Calculated properties

At the DFT (PBEsol) level, Ti4PtCu in Cmmm (remark: doubtful: it relaxed to a cell whose proportions differ from the given one's by over 8%) shows a volume of 15.2 Å³ per atom.
At the vdW-DF2 level, MgCd4SSe4 in R3m, #160 shows a volume of 30.5 Å³ per atom.
At the HSE06+D3(BJ) level, indium gallium oxide (InGaO3) in Cmc21, #36 shows a volume of 12.2 Å³ per atom. In the lab, InGaO3 (P63/mmc) shows a volume of 11.42 Å³/atom (diffraction).
According to DFT (PBEsol), cadmium zinc lead arsenide (CdZnPb2As4) in I-4, #82 has a volume of 27.8 Å³ per atom.
At the DFT (PBEsol) level, the Ba-Ag-Ga compound BaAgGa3 in Fmm2, #42 shows a volume of 22.2 Å³ per atom.
At the SG4 level, sodium lithium phosphide (NaLi2P) in R3m, #160 shows a volume of 19.1 Å³ per atom.
At the hybrid DFT (HSE06) level, the Ta-V-Mo compound Ta3VMo2 in P4/mmm, #123 shows a volume of 16.2 Å³ per atom.
According to DFT (r2SCAN), TiRu5Si4 in P4/mmm has a volume of 12.8 Å³ per atom.
According to DFT (PBEsol), Ga2Al2As3Sb in Cmm2, #35 has a volume of 24.2 Å³ per atom.
At the PET-OMat-S (machine-learned potential) level, Al5N2As3 in R3m, #160 shows a volume of 17.8 Å³ per atom.
At the HSEsol level, zirconium niobium vanadium germanide (ZrNbV2Ge2) in P4mm, #99 shows a volume of 15.5 Å³ per atom.
According to DFT (PBEsol), RhPS in P213, #198 has a volume of 14.7 Å³ per atom.
At the MACE-MPA-0 (machine-learned potential) level, the V-Mn-Al compound VMnAl in I4mm, #107 shows a volume of 12.9 Å³ per atom.
At the DFT (r2SCAN) level, Mg5SeTe4 in I-4m2, #119 (-3% biaxial strain in the (001) plane) shows a volume of 31.5 Å³ per atom.
At the MS-PBEl level, Hf2Nb2C3N in Pmmm, #47 shows a volume of 11.7 Å³ per atom.
At the hybrid DFT (HSE06) level, hafnium niobium carbide (Hf3NbC4) in P4/mmm, #123 shows a volume of 12.1 Å³ per atom.